Computed values

double perovskite Ba2MgWO6, single point on the r2SCAN geometry by LC-ωPBE → computed bandgap 9.78 eV
columbite-type CaNb2O6 by PBEsol → computed bandgap 3.77 eV
rock-salt UO by r2SCANh → computed bandgap 0.00 eV
CsTmZnTe3 [Cmcm], based on the r²SCAN-rVV10 crystal structure by G₀W₀@r2SCAN (remark: 4f levels left out) → computed bandgap 2.74 eV
CdMoTeO6 [P-42_1m], based on the r²SCAN-rVV10 crystal structure by HISS → computed bandgap 4.83 eV [experimental value: band gap 3.59 eV (tetragonal)]
HfB2O5 [P2_1/c] by BLYP → computed bandgap 4.37 eV
Cs3Bi2Br9 perovskite, based on the r²SCAN-rVV10 crystal structure by DD-r2SCANH with spin-orbit coupling → computed bandgap 3.07 eV [experimental value: optical gap 2.66 eV (powder, diffuse reflectance)]
diamond-cubic Ge [Fd-3m] by r2SCANh → computed bandgap 0.87 eV
monoclinic InTaO4 by BEEF-vdW → computed bandgap 3.57 eV
IrSe2 [Pnma], on the r2SCAN structure by PBEsol+DMFT at 600 K with a fixed double counting, paramagnetic → computed bandgap 0.40 eV [experimental value: optical gap 1.0 eV (298 K, approximate)]
layered LiCoO2 [R-3m] by r2SCAN+D3 → computed bandgap 1.93 eV
cubic GaV4S8, single point on the r2SCAN geometry by TASK → computed bandgap 0.00 eV [experimental value: band gap 0.2 eV (single crystal, 300 K, extrapolation of the optical conductivity edge)]
Pb2Nb2O3(SeO3)4 [C2/c] by PBEsol → computed bandgap 2.63 eV [experimental value: Pb2Nb2O3(SeO3)4 (monoclinic): band gap 3.15 eV]
Tm2ZnS4 [Pnma], on the r2SCAN structure by G₀W₀@HSE06 (remark: 4f levels left out) → computed bandgap 4.25 eV [experimental value: band gap 3.6 eV (olivine type)]
orthorhombic CaSnO3 by HSE06 → computed bandgap 4.23 eV [experimental value: band gap 4.4 eV (powder, diffuse reflectance)]
NaIn(TeO3)2 [Pbca] by HSEsol → computed bandgap 4.34 eV
Na2CdSnS4 [C2], based on the r²SCAN-rVV10 crystal structure by QSGW → computed bandgap 4.26 eV
HgF [I4/mmm] by HSE06 → computed bandgap 2.96 eV
rock-salt CsF [Fm-3m], single point on the r2SCAN geometry by LC-ωPBE → computed bandgap 12.67 eV [experimental value: band gap 9.9 eV (rocksalt)]
thortveitite-type Mn2P2O7 by r2SCAN0 → computed bandgap 6.66 eV
La10OSe14 [I4_1/acd] by B3LYP → computed bandgap 2.81 eV
zinc-blende InP [F-43m], on the r2SCAN+rVV10 structure by DD-r2SCANH with spin-orbit coupling → computed bandgap 1.53 eV [experimental value: band gap 1.35 eV (cubic (-43m))]
VMoO5 [P4/n], on the r2SCAN+U+rVV10 structure by G₀W₀@HSE06 → computed bandgap 3.63 eV [experimental value: band gap 1.6 eV (photoacoustic spectroscopy)]
Na2In2SiS6 [Cc], on the r2SCAN structure by QSGW → computed bandgap 4.84 eV [experimental value: band gap 3.27 eV (monoclinic)]